First-principles data

crystal	symmetry	system	functional	remark	result	experiment
La$_5$Pt$_2$Sn	Fmmm, orthorhombic	La$_\text{Pt}^{×}$ (site 1 of 2), simulation box of 32 atoms	r2SCAN+SOC	-	density of states within about 0.4 eV of the Fermi level 0.952 states/eV per atom	-
L12-ordered CoPt$_3$	-	Ga$_\text{Pt}$, 1 out of 24	DFT (PBEsol)	doubtful	net spin moment of the cell 21.94 μB	-
Co$_2$PtCu$_4$Al$_3$	P3m1, trigonal	V$_\text{Co}^{×}$ (11-fold site), 30-atom supercell, referenced to the pure elements	MACE-MPA-0 (machine-learned potential)	-	formation energy -0.14 eV	-
Pd$_2$Sn$_3$	P6$_3$/mmc, hexagonal	In$_\text{Pd}$, 1 out of 12	hybrid DFT (HSE06)	-	density of states within about 0.4 eV of the Fermi level 0.322 states/eV per atom	-
Ba4ZnIn2	I4/mmm	Ga substituting for Zn, 1 in 4	r2SCAN+SOC	-	density of states within about 0.4 eV of the Fermi level 0.870 states/eV per atom	-
V2Ru2Ga	Cmcm	(010) surface, 10.6 Å film	HISS	doubtful: it includes the strain energy of another functional's geometry	surface energy 3.85 J/m²	-
Ti$_3$CrRu$_4$	P4/mmm, tetragonal	-	DFT (PBEsol)	-	volume 13.8 Å³ per atom	-
CaGa$_3$Al	I4mm, tetragonal	(100)-oriented surface, 8.6-Å-thick slab	DFT (r2SCAN)	-	work function 4.03 eV	-
ordered GaAs$_{0.5}$Sb$_{0.5}$	P1, triclinic	V$_\text{Sb}^{×}$ (site 1 of 4), 48-atom supercell, referenced to the pure elements	r2SCAN+D3(BJ)	doubtful: it includes the strain energy of another functional's geometry	formation energy 3.03 eV	-
BaIn$_4$Sb$_2$	C2/m, monoclinic	(010)-oriented surface, 7.6-Å-thick slab	DFT (PBEsol)	-	surface energy 0.42 J/m²	-
YRh2B2C	I4/mmm	(100) surface, 5.6 Å film	r2SCAN+SOC	-	surface energy 2.11 J/m²	-
Cu3Au-type Pd$_3$Sn	-	Si$_\text{Sn}$, 1 out of 8	r2SCAN+rVV10	-	substitution energy 0.70 eV	-
ordered Sn$_{0.6}$Ge$_{0.4}$Se$_2$	C2/m, monoclinic	-	r2SCAN+D3(BJ)	-	mean spacing of the layers 6.190 Å	-
ferroelectric LiNbO3	R3c	neutral F interstitial, 40-atom cell	sX-LDA	doubtful	calculated widest gap near the Fermi level 3.000 eV	undoped LiNbO3 (R3c): band gap 3.95 eV (optical absorption)
In4Ga2P5As	Pm	neutral In vacancy (site 1 of 4), 24-atom cell	HSEsol	doubtful: the moment doesn't fit the electron count, so bands are partly filled on this k-mesh	calculated widest gap near the Fermi level 0.538 eV; calculated gap between filled and empty levels 0.000 eV; net spin moment of the cell 1.5 μB; largest spin moment on one atom 0.481 μB	-
TiMnO4	P2/c	(001) surface, 7.3 Å film	DFT (PBEsol)	not the ground state	calculated band gap 0.23 eV	-
CaPt$_2$Ga$_2$	P4/nmm, tetragonal	V$_\text{Ca}^{×}$, simulation box of 30 atoms	DFT (r2SCAN)	-	mean outward shift of the defect site's first shell of neighbours -0.015 Å; largest shift of a host atom 0.090 Å	-
Hf$_4$Zr$_2$CN$_5$	C2/m, monoclinic	(010)-oriented surface, 4.8-Å-thick slab	DFT (r2SCAN)	-	surface energy 3.12 J/m²	-
W$_5$Ag	-	(010) film, ~14 Å slab cut parallel to {100} of the cubic parent structure, with Re occupying the outermost W sites	DFT (PBEsol)	-	mean distance to the nearest neighbour 2.650 Å; height between the outermost atoms 11.90 Å; distance from a replaced site to the nearest atom of the rest of the film 2.586 Å	-
distrontium divanadate (Sr$_2$V$_2$O$_7$)	C2/m, monoclinic	(110)-oriented surface, 17.6-Å-thick slab	mBEEF	-	electron affinity 2.95 eV	-
Hf$_2$Zr$_5$TaN$_8$	P1, triclinic	C$_\text{N}$ (site 8 of 8), 1 out of 16	DFT (r2SCAN)	-	density of states within about 0.4 eV of the Fermi level 0.260 states/eV per atom	-
ordered W$_{0.75}$Mo$_{0.25}$Se$_{0.75}$Te$_{1.25}$	Cm, monoclinic	V$_\text{Se}^{×}$ (site 2 of 3), simulation box of 24 atoms	r2SCAN0	-	calculated widest gap near the Fermi level 1.298 eV; calculated gap between filled and empty levels 1.298 eV	-
silver(II) trifluoromethanesulfonate (AgC$_2$S$_2$O$_6$F$_6$)	P$\bar{1}$, triclinic	sheet, 2-layer-thick film	r2SCAN+D3(BJ)	-	calculated band gap 0.00 eV	-
TiPtAl	P6$_3$/mmc, hexagonal	V$_\text{Pt}^{×}$, simulation box of 36 atoms	WC	-	density of states within about 0.4 eV of the Fermi level 0.768 states/eV per atom	-
W2Al	P-3m1	(11-20) surface, 13.3 Å film	DFT (PBEsol)	-	calculated band gap 0.00 eV	-
Zr$_5$Rh$_4$Cu	P4/mmm, tetragonal	(110)-oriented surface, 4.6-Å-thick slab	DFT (PBEsol)	-	density of states within about 0.2 eV of the Fermi level 0.899 states/eV per atom	-
SbGaS$_2$Te	Cc, monoclinic	Bi$_\text{Te}$, 1 out of 6	hybrid DFT (HSE06)	doubtful	calculated widest gap near the Fermi level 0.885 eV	-
TiPdCuIn	F$\bar{4}$3m, cubic	In$_\text{Cu}^{×}$, simulation box of 32 atoms	r2SCAN+SOC	-	density of states within about 0.4 eV of the Fermi level 0.420 states/eV per atom	-
WCo$_5$	P$\bar{6}$2m, hexagonal	(10$\bar{1}$0)-oriented surface, 3.8-Å-thick slab	PBEsol+DMFT	-	largest lasting moment of a d shell in the paramagnet 0.894 μB; largest instantaneous moment of a d shell 1.621 μB; mass enhancement of the quasiparticles 2.546	-
MgTeMoO6	P21212	-	hybrid DFT (HSE06)	-	onset of strong absorption (10 per μm) 4.330 eV; reflectance at 589 nm 13.62 %; refractive index at 589 nm 2.170; extinction coefficient at 589 nm 0.000; refractive index at 193 nm 2.384; extinction coefficient at 193 nm 0.714	-
FrCuF$_3$	I4/mcm, tetragonal	-	r2SCAN0	doubtful: the k-mesh, or the interpolation on it, may be too coarse	calculated gap between filled and empty levels 0.510 eV	-
NiAu$_7$	Fm$\bar{3}$m, cubic	In$_\text{Au}$ (next to 10 Au and 2 Ni), 1 out of 28	DFT (PBEsol)	-	substitution energy -0.62 eV	-